ZnCoCr4O8 (zinc cobalt chromium oxide) (F-43m, no. 216), temperature: 300
functional: r2SCAN+U
remark: without scattering by spins
maximum directional κL at 300 K from the r2SCAN+U phonon Boltzmann transport equation: 46.88 W/mK
average lattice thermal conductivity of the isotopically pure crystal at 300 K (BTE, r2SCAN+U): 48.19 W/mK
κL along a at 300 K (BTE, r2SCAN+U): 46.88 W/mK
lattice contribution to the thermal conductivity along b at 300 K (Peierls–Boltzmann equation, r2SCAN with a Hubbard U correction): 46.88 W/mK
phonon thermal conductivity in the c direction at 300 K from the BTE with r2SCAN+U force constants: 46.88 W/mK

CuAuAl2O4 (copper gold aluminum oxide) (P-6m2, no. 187), temperature: 300
functional: r2SCAN+U
maximum directional κL at 300 K from the r2SCAN+U phonon Boltzmann transport equation: 39.50 W/mK
average lattice thermal conductivity of the isotopically pure crystal at 300 K (BTE, r2SCAN+U): 35.20 W/mK
4-phonon to total scattering rate ratio τ_4ph⁻¹/τ_tot⁻¹ for heat-carrying modes (phonon BTE, r2SCAN+U, 300 K): 8.4 %
phonon mean free path at 50% cumulative lattice thermal conductivity at 300 K (BTE, r2SCAN+U): 41.4 nm
κL along a at 300 K (BTE, r2SCAN+U): 39.50 W/mK
lattice contribution to the thermal conductivity along b at 300 K (Peierls–Boltzmann equation, r2SCAN with a Hubbard U correction): 39.50 W/mK

MnTiO4 (manganese titanium oxide) (Cmmm, no. 65), temperature: 300
functional: r2SCAN+U
remark: without scattering by spins
maximum directional κL at 300 K from the r2SCAN+U phonon Boltzmann transport equation: 34.02 W/mK
average lattice thermal conductivity of the isotopically pure crystal at 300 K (BTE, r2SCAN+U): 24.38 W/mK
κL along a at 300 K (BTE, r2SCAN+U): 20.62 W/mK
lattice contribution to the thermal conductivity along b at 300 K (Peierls–Boltzmann equation, r2SCAN with a Hubbard U correction): 18.07 W/mK
phonon thermal conductivity in the c direction at 300 K from the BTE with r2SCAN+U force constants: 34.02 W/mK

NaNi3O6 (sodium nickel oxide) (C2/m, no. 12), temperature: 300
functional: r2SCAN+U
remark: without scattering by spins
maximum directional κL at 300 K from the r2SCAN+U phonon Boltzmann transport equation: 20.04 W/mK
average lattice thermal conductivity of the isotopically pure crystal at 300 K (BTE, r2SCAN+U): 14.17 W/mK
κL along a at 300 K (BTE, r2SCAN+U): 20.04 W/mK
lattice contribution to the thermal conductivity along b at 300 K (Peierls–Boltzmann equation, r2SCAN with a Hubbard U correction): 19.84 W/mK
phonon thermal conductivity in the c direction at 300 K from the BTE with r2SCAN+U force constants: 3.40 W/mK

CuBe2AlO4 (P-3m1), temperature: 300
functional: r2SCAN+U
maximum directional κL at 300 K from the r2SCAN+U phonon Boltzmann transport equation: 101.75 W/mK
average lattice thermal conductivity of the isotopically pure crystal at 300 K (BTE, r2SCAN+U): 87.23 W/mK
4-phonon to total scattering rate ratio τ_4ph⁻¹/τ_tot⁻¹ for heat-carrying modes (phonon BTE, r2SCAN+U, 300 K): 6.3 %
phonon mean free path at 50% cumulative lattice thermal conductivity at 300 K (BTE, r2SCAN+U): 52.7 nm
κL along a at 300 K (BTE, r2SCAN+U): 101.75 W/mK
lattice contribution to the thermal conductivity along b at 300 K (Peierls–Boltzmann equation, r2SCAN with a Hubbard U correction): 101.75 W/mK

Tl5V3O12 (thallium vanadium oxide) (C2/c, no. 15), temperature: 300
functional: r2SCAN+U
maximum directional κL at 300 K from the r2SCAN+U phonon Boltzmann transport equation: 0.78 W/mK
average lattice thermal conductivity of the isotopically pure crystal at 300 K (BTE, r2SCAN+U): 0.69 W/mK
4-phonon to total scattering rate ratio τ_4ph⁻¹/τ_tot⁻¹ for heat-carrying modes (phonon BTE, r2SCAN+U, 300 K): 25.3 %
phonon mean free path at 50% cumulative lattice thermal conductivity at 300 K (BTE, r2SCAN+U): 1.0 nm
κL along a at 300 K (BTE, r2SCAN+U): 0.69 W/mK
lattice contribution to the thermal conductivity along b at 300 K (Peierls–Boltzmann equation, r2SCAN with a Hubbard U correction): 0.60 W/mK

TlCuO (thallium copper oxide) (C2/c, no. 15), temperature: 300
functional: r2SCAN+U
maximum directional κL at 300 K from the r2SCAN+U phonon Boltzmann transport equation: 0.62 W/mK
average lattice thermal conductivity of the isotopically pure crystal at 300 K (BTE, r2SCAN+U): 0.52 W/mK
4-phonon to total scattering rate ratio τ_4ph⁻¹/τ_tot⁻¹ for heat-carrying modes (phonon BTE, r2SCAN+U, 300 K): 24.0 %
phonon mean free path at 50% cumulative lattice thermal conductivity at 300 K (BTE, r2SCAN+U): 6.0 nm
κL along a at 300 K (BTE, r2SCAN+U): 0.45 W/mK
lattice contribution to the thermal conductivity along b at 300 K (Peierls–Boltzmann equation, r2SCAN with a Hubbard U correction): 0.62 W/mK

MgVSiO4 (Imma, no. 74), temperature: 300
functional: r2SCAN+U
remark: without scattering by spins
maximum directional κL at 300 K from the r2SCAN+U phonon Boltzmann transport equation: 28.49 W/mK
average lattice thermal conductivity of the isotopically pure crystal at 300 K (BTE, r2SCAN+U): 27.28 W/mK
κL along a at 300 K (BTE, r2SCAN+U): 28.44 W/mK
lattice contribution to the thermal conductivity along b at 300 K (Peierls–Boltzmann equation, r2SCAN with a Hubbard U correction): 28.49 W/mK
phonon thermal conductivity in the c direction at 300 K from the BTE with r2SCAN+U force constants: 23.46 W/mK

Sr3LaAgMn2O9 (P321, no. 150), temperature: 300
functional: r2SCAN+U
remark: without scattering by spins
maximum directional κL at 300 K from the r2SCAN+U phonon Boltzmann transport equation: 2.66 W/mK
average lattice thermal conductivity of the isotopically pure crystal at 300 K (BTE, r2SCAN+U): 2.10 W/mK
κL along a at 300 K (BTE, r2SCAN+U): 1.78 W/mK
lattice contribution to the thermal conductivity along b at 300 K (Peierls–Boltzmann equation, r2SCAN with a Hubbard U correction): 1.78 W/mK
phonon thermal conductivity in the c direction at 300 K from the BTE with r2SCAN+U force constants: 2.66 W/mK

WBO3 (R-3c, no. 167), temperature: 300
functional: r2SCAN+U
remark: without scattering by spins
maximum directional κL at 300 K from the r2SCAN+U phonon Boltzmann transport equation: 36.16 W/mK
average lattice thermal conductivity of the isotopically pure crystal at 300 K (BTE, r2SCAN+U): 36.11 W/mK
κL along a at 300 K (BTE, r2SCAN+U): 36.16 W/mK
lattice contribution to the thermal conductivity along b at 300 K (Peierls–Boltzmann equation, r2SCAN with a Hubbard U correction): 36.16 W/mK
phonon thermal conductivity in the c direction at 300 K from the BTE with r2SCAN+U force constants: 33.58 W/mK

CuBeO2 (P42/mmc), temperature: 300, grain: 20
functional: r2SCAN+U
remark: without scattering by spins
maximum directional κL at 300 K from the r2SCAN+U phonon Boltzmann transport equation: 83.88 W/mK
average lattice thermal conductivity of the isotopically pure crystal at 300 K (BTE, r2SCAN+U): 74.23 W/mK
κL along a at 300 K (BTE, r2SCAN+U): 83.88 W/mK
lattice contribution to the thermal conductivity along b at 300 K (Peierls–Boltzmann equation, r2SCAN with a Hubbard U correction): 83.88 W/mK
phonon thermal conductivity in the c direction at 300 K from the BTE with r2SCAN+U force constants: 44.19 W/mK

Fe2PdF6 (P42/mnm), temperature: 300, grain: 50
functional: r2SCAN+U
remark: without scattering by spins
maximum directional κL at 300 K from the r2SCAN+U phonon Boltzmann transport equation: 7.16 W/mK
average lattice thermal conductivity of the isotopically pure crystal at 300 K (BTE, r2SCAN+U): 6.01 W/mK
κL along a at 300 K (BTE, r2SCAN+U): 5.38 W/mK
lattice contribution to the thermal conductivity along b at 300 K (Peierls–Boltzmann equation, r2SCAN with a Hubbard U correction): 5.38 W/mK
phonon thermal conductivity in the c direction at 300 K from the BTE with r2SCAN+U force constants: 7.16 W/mK

NiPtRh2O6 (nickel platinum rhodium oxide) (R3, no. 146), temperature: 300
functional: r2SCAN+U
remark: without scattering by spins
maximum directional κL at 300 K from the r2SCAN+U phonon Boltzmann transport equation: 37.35 W/mK
average lattice thermal conductivity of the isotopically pure crystal at 300 K (BTE, r2SCAN+U): 37.10 W/mK
κL along a at 300 K (BTE, r2SCAN+U): 37.35 W/mK
lattice contribution to the thermal conductivity along b at 300 K (Peierls–Boltzmann equation, r2SCAN with a Hubbard U correction): 37.35 W/mK
phonon thermal conductivity in the c direction at 300 K from the BTE with r2SCAN+U force constants: 35.22 W/mK

tusionite (MnSn(BO3)2), temperature: 300
functional: r2SCAN+U
remark: without scattering by spins
maximum directional κL at 300 K from the r2SCAN+U phonon Boltzmann transport equation: 12.49 W/mK
average lattice thermal conductivity of the isotopically pure crystal at 300 K (BTE, r2SCAN+U): 11.34 W/mK
κL along a at 300 K (BTE, r2SCAN+U): 12.49 W/mK
lattice contribution to the thermal conductivity along b at 300 K (Peierls–Boltzmann equation, r2SCAN with a Hubbard U correction): 12.49 W/mK
phonon thermal conductivity in the c direction at 300 K from the BTE with r2SCAN+U force constants: 8.12 W/mK

CsCuO (cesium copper oxide) (Cmcm, no. 63), temperature: 300
functional: r2SCAN+U
maximum directional κL at 300 K from the r2SCAN+U phonon Boltzmann transport equation: 2.19 W/mK
average lattice thermal conductivity of the isotopically pure crystal at 300 K (BTE, r2SCAN+U): 1.33 W/mK
4-phonon to total scattering rate ratio τ_4ph⁻¹/τ_tot⁻¹ for heat-carrying modes (phonon BTE, r2SCAN+U, 300 K): 20.0 %
phonon mean free path at 50% cumulative lattice thermal conductivity at 300 K (BTE, r2SCAN+U): 5.3 nm
κL along a at 300 K (BTE, r2SCAN+U): 1.05 W/mK
lattice contribution to the thermal conductivity along b at 300 K (Peierls–Boltzmann equation, r2SCAN with a Hubbard U correction): 0.73 W/mK

Sr2CuTeO6 (I4/m, no. 87), temperature: 300
functional: r2SCAN+U
remark: without scattering by spins
maximum directional κL at 300 K from the r2SCAN+U phonon Boltzmann transport equation: 3.05 W/mK
average lattice thermal conductivity of the isotopically pure crystal at 300 K (BTE, r2SCAN+U): 2.86 W/mK
κL along a at 300 K (BTE, r2SCAN+U): 3.05 W/mK
lattice contribution to the thermal conductivity along b at 300 K (Peierls–Boltzmann equation, r2SCAN with a Hubbard U correction): 3.05 W/mK
phonon thermal conductivity in the c direction at 300 K from the BTE with r2SCAN+U force constants: 2.43 W/mK

CuMoO4 (copper molybdenum oxide) (P2_1/c, no. 14), temperature: 300
functional: r2SCAN+U
remark: without scattering by spins
maximum directional κL at 300 K from the r2SCAN+U phonon Boltzmann transport equation: 1.83 W/mK
average lattice thermal conductivity of the isotopically pure crystal at 300 K (BTE, r2SCAN+U): 1.12 W/mK
κL along a at 300 K (BTE, r2SCAN+U): 1.82 W/mK
lattice contribution to the thermal conductivity along b at 300 K (Peierls–Boltzmann equation, r2SCAN with a Hubbard U correction): 0.72 W/mK
phonon thermal conductivity in the c direction at 300 K from the BTE with r2SCAN+U force constants: 0.85 W/mK

BaCu2O4 (barium copper oxide) (P4/mnc, no. 128), temperature: 300
functional: r2SCAN+U
maximum directional κL at 300 K from the r2SCAN+U phonon Boltzmann transport equation: 27.49 W/mK
average lattice thermal conductivity of the isotopically pure crystal at 300 K (BTE, r2SCAN+U): 11.61 W/mK
4-phonon to total scattering rate ratio τ_4ph⁻¹/τ_tot⁻¹ for heat-carrying modes (phonon BTE, r2SCAN+U, 300 K): 14.6 %
phonon mean free path at 50% cumulative lattice thermal conductivity at 300 K (BTE, r2SCAN+U): 19.5 nm
κL along a at 300 K (BTE, r2SCAN+U): 3.22 W/mK
lattice contribution to the thermal conductivity along b at 300 K (Peierls–Boltzmann equation, r2SCAN with a Hubbard U correction): 3.22 W/mK

SrWO4 (strontium tungsten oxide) (P2_1/c, no. 14), temperature: 300
functional: r2SCAN+U
maximum directional κL at 300 K from the r2SCAN+U phonon Boltzmann transport equation: 1.33 W/mK
average lattice thermal conductivity of the isotopically pure crystal at 300 K (BTE, r2SCAN+U): 1.16 W/mK
4-phonon to total scattering rate ratio τ_4ph⁻¹/τ_tot⁻¹ for heat-carrying modes (phonon BTE, r2SCAN+U, 300 K): 14.7 %
phonon mean free path at 50% cumulative lattice thermal conductivity at 300 K (BTE, r2SCAN+U): 6.7 nm
κL along a at 300 K (BTE, r2SCAN+U): 0.90 W/mK
lattice contribution to the thermal conductivity along b at 300 K (Peierls–Boltzmann equation, r2SCAN with a Hubbard U correction): 1.26 W/mK
measured: SrWO4 (I41/a): thermal conductivity = 3.133 W/(m K) (in the basal plane, 303.15 K, laser flash diffusivity with DSC specific heat)

CmVO4 (P2_1/c, no. 14), temperature: 300
functional: r2SCAN+U
remark: without scattering by spins
maximum directional κL at 300 K from the r2SCAN+U phonon Boltzmann transport equation: 2.40 W/mK
average lattice thermal conductivity of the isotopically pure crystal at 300 K (BTE, r2SCAN+U): 2.13 W/mK
κL along a at 300 K (BTE, r2SCAN+U): 1.95 W/mK
lattice contribution to the thermal conductivity along b at 300 K (Peierls–Boltzmann equation, r2SCAN with a Hubbard U correction): 2.04 W/mK
phonon thermal conductivity in the c direction at 300 K from the BTE with r2SCAN+U force constants: 2.40 W/mK

GeVO3 (R-3, no. 148), temperature: 300
functional: r2SCAN+U
remark: without scattering by spins
maximum directional κL at 300 K from the r2SCAN+U phonon Boltzmann transport equation: 23.96 W/mK
average lattice thermal conductivity of the isotopically pure crystal at 300 K (BTE, r2SCAN+U): 23.79 W/mK
κL along a at 300 K (BTE, r2SCAN+U): 23.96 W/mK
lattice contribution to the thermal conductivity along b at 300 K (Peierls–Boltzmann equation, r2SCAN with a Hubbard U correction): 23.96 W/mK
phonon thermal conductivity in the c direction at 300 K from the BTE with r2SCAN+U force constants: 22.31 W/mK

CsKTi4V6O24 (R-3, no. 148), temperature: 300
functional: r2SCAN+U
maximum directional κL at 300 K from the r2SCAN+U phonon Boltzmann transport equation: 1.36 W/mK
average lattice thermal conductivity of the isotopically pure crystal at 300 K (BTE, r2SCAN+U): 1.34 W/mK
4-phonon to total scattering rate ratio τ_4ph⁻¹/τ_tot⁻¹ for heat-carrying modes (phonon BTE, r2SCAN+U, 300 K): 23.3 %
phonon mean free path at 50% cumulative lattice thermal conductivity at 300 K (BTE, r2SCAN+U): 1.4 nm
κL along a at 300 K (BTE, r2SCAN+U): 1.36 W/mK
lattice contribution to the thermal conductivity along b at 300 K (Peierls–Boltzmann equation, r2SCAN with a Hubbard U correction): 1.36 W/mK

PtTiO4 (I41md), temperature: 300
functional: r2SCAN+U
maximum directional κL at 300 K from the r2SCAN+U phonon Boltzmann transport equation: 21.03 W/mK
average lattice thermal conductivity of the isotopically pure crystal at 300 K (BTE, r2SCAN+U): 18.24 W/mK
4-phonon to total scattering rate ratio τ_4ph⁻¹/τ_tot⁻¹ for heat-carrying modes (phonon BTE, r2SCAN+U, 300 K): 5.1 %
phonon mean free path at 50% cumulative lattice thermal conductivity at 300 K (BTE, r2SCAN+U): 73.0 nm
κL along a at 300 K (BTE, r2SCAN+U): 16.72 W/mK
lattice contribution to the thermal conductivity along b at 300 K (Peierls–Boltzmann equation, r2SCAN with a Hubbard U correction): 16.72 W/mK

Cu3TiTa3O11 (copper titanium tantalum oxide) (R-3c, no. 167), temperature: 300
functional: r2SCAN+U
maximum directional κL at 300 K from the r2SCAN+U phonon Boltzmann transport equation: 1.69 W/mK
average lattice thermal conductivity of the isotopically pure crystal at 300 K (BTE, r2SCAN+U): 1.59 W/mK
4-phonon to total scattering rate ratio τ_4ph⁻¹/τ_tot⁻¹ for heat-carrying modes (phonon BTE, r2SCAN+U, 300 K): 28.0 %
phonon mean free path at 50% cumulative lattice thermal conductivity at 300 K (BTE, r2SCAN+U): 1.6 nm
κL along a at 300 K (BTE, r2SCAN+U): 1.52 W/mK
lattice contribution to the thermal conductivity along b at 300 K (Peierls–Boltzmann equation, r2SCAN with a Hubbard U correction): 1.52 W/mK

CuZn2As2O6 (Pbam, no. 55), temperature: 300
functional: r2SCAN+U
remark: without scattering by spins
maximum directional κL at 300 K from the r2SCAN+U phonon Boltzmann transport equation: 1.87 W/mK
average lattice thermal conductivity of the isotopically pure crystal at 300 K (BTE, r2SCAN+U): 1.63 W/mK
κL along a at 300 K (BTE, r2SCAN+U): 1.40 W/mK
lattice contribution to the thermal conductivity along b at 300 K (Peierls–Boltzmann equation, r2SCAN with a Hubbard U correction): 1.57 W/mK
phonon thermal conductivity in the c direction at 300 K from the BTE with r2SCAN+U force constants: 1.87 W/mK

FeSbO4 (I4_1md, no. 109), temperature: 300
functional: r2SCAN+U
remark: without scattering by spins
maximum directional κL at 300 K from the r2SCAN+U phonon Boltzmann transport equation: 24.18 W/mK
average lattice thermal conductivity of the isotopically pure crystal at 300 K (BTE, r2SCAN+U): 22.47 W/mK
κL along a at 300 K (BTE, r2SCAN+U): 21.44 W/mK
lattice contribution to the thermal conductivity along b at 300 K (Peierls–Boltzmann equation, r2SCAN with a Hubbard U correction): 21.44 W/mK
phonon thermal conductivity in the c direction at 300 K from the BTE with r2SCAN+U force constants: 24.18 W/mK

CuSiBO4 (I-4, no. 82), temperature: 300
functional: r2SCAN+U
maximum directional κL at 300 K from the r2SCAN+U phonon Boltzmann transport equation: 8.38 W/mK
average lattice thermal conductivity of the isotopically pure crystal at 300 K (BTE, r2SCAN+U): 8.39 W/mK
4-phonon to total scattering rate ratio τ_4ph⁻¹/τ_tot⁻¹ for heat-carrying modes (phonon BTE, r2SCAN+U, 300 K): 10.8 %
phonon mean free path at 50% cumulative lattice thermal conductivity at 300 K (BTE, r2SCAN+U): 41.0 nm
κL along a at 300 K (BTE, r2SCAN+U): 8.38 W/mK
lattice contribution to the thermal conductivity along b at 300 K (Peierls–Boltzmann equation, r2SCAN with a Hubbard U correction): 8.38 W/mK